Simulation summary

[optB86b-vdW] VCl3 (vanadium trichloride) [R-3]: lattice constant a = 5.935 Å, lattice constant c = 17.256 Å; vs experiment: a = 6.01 Å (FeCl3 type, X-ray powder diffraction)
[RPBE] Gd1 S3 Sc1 [Pnma]: formation energy = -1.93 eV/atom
[GGA-PBEsol] empressite (AgTe): formation energy = -0.02 eV/atom
[BLYP] ScNi2 [Fd-3m]: lattice constant a = 6.998 Å; vs experiment: a = 6.906 Å (diffraction)
[vdW-DF-cx] LiSrAl3N4 (strontium lithium aluminum nitride) [P-1]: lattice constant a = 5.846 Å, lattice constant b = 7.483 Å, lattice constant c = 9.936 Å, cell angle α = 83.57 degrees, cell angle β = 76.81 degrees, cell angle γ = 79.56 degrees
[PBE+D3] D022 VAl3 [I4/mmm]: volume = 14.2 Å³/atom
[PBEsol-1/2] SrAl2O4 [P21], on the r2SCAN structure: calculated least direct gap = 7.17 eV; vs experiment: band gap 6.5 eV
[r2SCAN+D3] Ni2TaAl [Fm-3m]: volume = 12.9 Å³/atom
[vdW-DF3-opt2] defect chalcopyrite mercury indium selenide: lattice constant a = 5.881 Å, lattice constant c = 11.630 Å; vs experiment: a = 5.752 Å (tetragonal)
[rev-vdW-DF2] half-Heusler DyNiSb: lattice constant a = 6.304 Å; vs experiment: a = 6.298 Å (MgAgAs type (half-Heusler))
[BLYP] Pb3BiV3O12 [Cc]: calculated band gap = 2.66 eV
[OFR2] Bi4 Ge1 Te7 [P-3m1]: volume = 32.9 Å³/atom